{"formula": "AuCuO", "sg": "Cmme", "xc": "DFT-PBE", "volume [Å³/atom]": 15.8}
{"formula": "MnVO4", "sg": "Cmmm", "case": "biaxial ε∥ = +2%, (001) plane", "xc": "PET-OMat-S (machine-learned potential)", "volume [Å³/atom]": 10.3}
{"formula": "Sn2BiTaO6", "sg": "Fm-3m", "xc": "DFT-PBEsol", "volume [Å³/atom]": 15.2}
{"formula": "Cd2MgS2Se", "sg": "P3m1", "xc": "DFT-PBE", "volume [Å³/atom]": 26.2}
{"formula": "TaNb7N8", "sg": "Pmm2", "case": "+3% uniaxial strain along [010]", "xc": "DFT-PBEsol", "volume [Å³/atom]": 10.6}
{"formula": "SnZrS2", "sg": "R-3m", "xc": "DFT (LDA)", "volume [Å³/atom]": 21.2}
{"formula": "In8GeSiO16", "sg": "P-1", "xc": "MACE-MPA-0+D3(BJ) (machine-learned potential)", "volume [Å³/atom]": 13.4}
{"formula": "NaNbO3", "sg": "Pna21", "xc": "DFT (LDA)", "volume [Å³/atom]": 11.4, "experiment": "NaNbO3 (Pbcm): volume 11.92 Å³/atom (diffraction)"}
{"formula": "TiTaMo2", "sg": "Imm2", "case": "+1% biaxial strain in the (100) plane", "xc": "DFT-PBEsol", "volume [Å³/atom]": 16.1}
{"formula": "Ge2ZrTiO6", "sg": "Fm-3m", "xc": "BLYP", "volume [Å³/atom]": 13.3}
{"formula": "Mo2GeSi3", "sg": "Amm2", "xc": "DFT-PBEsol", "volume [Å³/atom]": 13.7}
{"formula": "Y3Sc2Al2N7", "sg": "R3m", "case": "biaxial ε∥ = -1%, (0001) plane", "xc": "DFT-PBE", "volume [Å³/atom]": 11.8}